Computed values

* PbCdSeTe in R3m, neutral antisite selenium on the lead sublattice, simulation box of 28 atoms: HSE06 computed widest gap near the Fermi level 1.782 eV, computed gap between filled and empty levels 1.782 eV
* ZrTiNi2Ge2 in R3m, scandium incorporated on the zirconium sublattice, 1/4 substitution: HSE06 computed widest gap near the Fermi level 0.692 eV, computed gap between filled and empty levels 0.000 eV
* BaSrBiSbO6 in R3, neutral Li interstitial, 30-atom cell: HSE06 computed widest gap near the Fermi level 2.223 eV, computed gap between filled and empty levels 0.000 eV
* spinel CdIn2O4, neutral zinc interstitial defect, simulation box of 28 atoms: v2-sregTM computed widest gap near the Fermi level 0.797 eV, computed gap between filled and empty levels 0.000 eV
* La3MnGaSe7 in P63, chlorine incorporated on the selenium sublattice (site 2 of 3), 1/28 substitution: SOGGA (remark: not the ground state) computed widest gap near the Fermi level 0.445 eV, computed gap between filled and empty levels 0.190 eV
* MgZn3STe3 in Amm2, bromine incorporated on the sulfur sublattice, 1/4 substitution: HSE06 computed widest gap near the Fermi level 1.481 eV, computed gap between filled and empty levels 0.000 eV
* RbScO2 in I-42d, Y substituting for Sc, 1 in 8: HSE06 computed widest gap near the Fermi level 4.942 eV, computed gap between filled and empty levels 4.942 eV
* NiAs-type MgTe, germanium incorporated on the tellurium sublattice, Ge doping level: 6.25%: DD-RSH-CAM computed widest gap near the Fermi level 0.837 eV, computed gap between filled and empty levels 0.837 eV, net spin moment of the cell 2 μB, largest spin moment on one atom 0.723 μB; vs experiment: undoped MgTe (zincblende, F-43m): band gap 3.4 eV (direct, low temperature)
* YSc3Al4N8 in Cm, neutral vacancy on the aluminum sublattice (site 4 of 4), simulation box of 48 atoms: r2SCAN+D3(BJ) (remark: doubtful: the moment doesn't fit the electron count, so bands are partly filled on this k-mesh) computed widest gap near the Fermi level 1.133 eV, computed gap between filled and empty levels 0.000 eV
* KNb3O8 in P21/m, tantalum incorporated on the niobium sublattice (4-fold site), 1/12 substitution: r2SCAN computed widest gap near the Fermi level 3.043 eV, computed gap between filled and empty levels 3.043 eV; vs experiment: KNb3O8 (Cmcm): optical gap 3.7 eV (at an unstated temperature, on a powder)
* Cd2Zn2STe3 in Amm2, antimony incorporated on the tellurium sublattice (site 2 of 2), 1/12 substitution: HSE06 computed widest gap near the Fermi level 0.639 eV, computed gap between filled and empty levels 0.000 eV
* BiNbO4 in P-1, Cu substituting for Bi (7-fold site), 1 in 4: HSE06 computed widest gap near the Fermi level 2.110 eV, computed gap between filled and empty levels 2.110 eV; vs experiment: BiNbO4 (P-1): optical gap 3.36 eV (at an unstated temperature, by diffuse reflectance, on a polycrystal)
* CuTiO3 in P-1, neutral Ti vacancy, 30-atom cell: mBEEF (remark: doubtful: the result may have an error that comes from the set-up or the analysis) computed widest gap near the Fermi level 0.293 eV
* wolframite-type FeVO4 in P2/c, neutral Fe vacancy, 24-atom cell: r2SCAN (remark: not the ground state) computed widest gap near the Fermi level 0.740 eV, computed gap between filled and empty levels 0.740 eV; vs experiment: undoped FeVO4 (P-1): optical gap 2.1 eV
* stannite-type Cu2HgSiTe4, lead incorporated on the silicon sublattice, 1/4 substitution: HSE06 computed widest gap near the Fermi level 0.242 eV, computed gap between filled and empty levels 0.242 eV
* Pb6S3Se2Te in P-3m1: PBE0 computed widest gap near the Fermi level 1.420 eV, computed gap between filled and empty levels 1.420 eV